Calculations on Al3As2P in P3m1 with GW (G₀W₀@PBE) yield a theoretical E_g (direct) of 2.886 eV.
Calculations on Hf5N8Si in I-4 with mBJ yield a theoretical E_g (direct) of 2.615 eV.
Calculations on anatase-type O2Zr in I4_1/amd with GGA-PBE yield a theoretical E_g (direct) of 4.120 eV. In the lab, O2Zr (monoclinic, P21/c) shows a smallest direct gap of 5.3 eV (electron energy loss spectroscopy).
With HSE, we obtain for a two-dimensional crystal of CaI6Mg2 a theoretical E_g (direct) of 4.694 eV.
With HSE06@PBE, we obtain for CdS2Zn in P3m1 a theoretical E_g (direct) of 2.452 eV.
With GFN1-xTB (tight binding), we obtain for B2NP in P-6m2 (at 1 gigapascals) a theoretical E_g (direct) of 0.690 eV.
With PBE0@PBE, we obtain for HfZrO4 in I-4m2 a theoretical E_g (direct) of 7.005 eV.
Calculations on orthorhombic tridymite (SiO2) in C2221 with revTPSS yield a theoretical E_g (direct) of 5.918 eV. As measured, SiO2 (P42/mnm) has an optical gap of 8.75 eV (single crystal, 290 K, optical absorption threshold).
With PW91, we obtain for Ba3O9Ti2Zr in P-3m1 a theoretical E_g (direct) of 2.203 eV.
Calculations on O6Pb2SnTi in Pmm2 with HSEsol yield a theoretical E_g (direct) of 3.010 eV.
With PBE+D3(BJ), we obtain for In8S2Se3Te3 in Pm (ε_biax = +2% in the (001) plane, all other strains zero) (remark: doubtful: the gap is so narrow that the bands may be crossed or inverted) a theoretical E_g (direct) of 0.150 eV.
Calculations on cubic BP with B3LYP yield a theoretical E_g (direct) of 4.956 eV. Experiment gives BP (F-43m) a smallest direct gap of 4.25 eV (film, photo- and electroreflectance).